First-principles data

Q: What does PET-OMat-S+D3(BJ) (machine-learned potential) give for In2S3 (indium sulfide) (R-3m, #166) ((0001) plane strained biaxially by -1.5%)?
A: The energy relative to the unstrained cell is 4.449 meV/atom and the mean in-plane stress, positive in tension is -2.177 GPa.

Task: estimate the LAK result for B2 iron monoaluminide (remark: doubtful).
Answer: volume 13 Å³ per atom
When it is measured, the volume is 12.32 Å³/atom (diffraction).

Task: estimate the r²SCAN+D3(BJ) result for Hf2TiS3Se3 (Cm, #8) ((001) plane strained biaxially by -0.75%).
Answer: energy relative to the unstrained cell 1.484 meV/atom and mean in-plane stress, positive in tension -1.269 GPa

Q: What does PBE give for SnHfSiO6 (P2, #3) (lattice fixed to that of SnGeSiO6) (remark: doubtful)?
A: The hole mass (harmonic mean over directions) is 2.041 m_e.

Task: estimate the r2SCAN result for BaPdS2 (Imma, #74).
Answer: density 5.685 g/cm³, mean distance to the nearest neighbour 2.608 Å, lattice constant a 6.978 Å, lattice constant b 12.48 Å, lattice constant c 4.132 Å and mean distance from the Ba site to its 4 nearest neighbours 3.205 Å

Q: What does r2SCAN give for MgGeO2 (P4mm)?
A: The calculated smallest direct gap is 1.877 eV.

Task: estimate the rigid-ion Morse (force field) result for rutile tin dioxide (P42/mnm, #136) ((001) plane strained biaxially by -2%).
Answer: volume 12 Å³ per atom
When unstrained SnO2 (P42/mnm) is measured, the volume is 11.92 Å³/atom (diffraction).

Task: estimate the PBE result for BaSrF2Cl2 (Imma, #74) (uniaxial ε_[001] = +1.5%, ε⊥ = 0).
Answer: mean electron mass 0.60 electron masses

Q: What does MACE-MPA-0 (machine-learned potential) give for SSi3O8 (C2, #5) (remark: without LO-TO splitting)?
A: The top optical phonon is 1126 cm⁻¹.

Q: What does r2SCAN give for La4N3F3 (P2/m) (-4.5% biaxial strain in the (001) plane, other dimensions held)?
A: The mean electron mass is 0.68 electron masses.

Task: estimate the r²SCAN+rVV10 result for In4Se3S (P3m1).
Answer: elastic constant C13 12.48 GPa, elastic constant C33 35.12 GPa and elastic constant C44 9.25 GPa

Task: estimate the PET-OMAD-S+D3(BJ) (machine-learned potential) result for CdSc2S4 (I-4, #82) (remark: without LO-TO splitting).
Answer: top optical phonon 371 cm⁻¹